{"compound": "tin germanide (SnGe5)", "space_group": "Cm, monoclinic", "method": "PBEsol", "V/N [Å³/atom]": 24.7}
{"compound": "scandium cobalt tin germanide (Sc3CoSn3Ge2)", "space_group": "P-62m, hexagonal", "method": "HSE06", "V/N [Å³/atom]": 19.5}
{"compound": "intermetallic Zr4Pt2NiPd", "space_group": "P1, triclinic", "method": "r2SCAN", "V/N [Å³/atom]": 18.5}
{"compound": "intermetallic Co5Pd4Ni", "space_group": "P3m1, trigonal", "system": "under uniaxial strain of -2% in the [1-100] direction", "method": "PET-OMat-S (machine-learned potential)", "V/N [Å³/atom]": 12.8}
{"compound": "zirconium titanium vanadium nitride (ZrTiVN3)", "space_group": "P3m1, trigonal", "system": "(11-20) in-plane biaxial strain of -4.5%", "method": "LDA", "V/N [Å³/atom]": 9.2}
{"compound": "B2 CoFe", "space_group": "Pm-3m", "system": "+0.8% uniaxial strain along [001]", "lab value": "unstrained CoFe (Pm-3m): volume 11.66 Å³/atom (diffraction)", "method": "rVV10", "V/N [Å³/atom]": 11.7}
{"compound": "intermetallic NiPd3", "space_group": "Cmmm, orthorhombic", "method": "HSE06", "V/N [Å³/atom]": 14.4}
{"compound": "barium hafnium tin sulfide (Ba2HfSnS6)", "space_group": "Pmn21, orthorhombic", "method": "r2SCAN", "V/N [Å³/atom]": 25.8}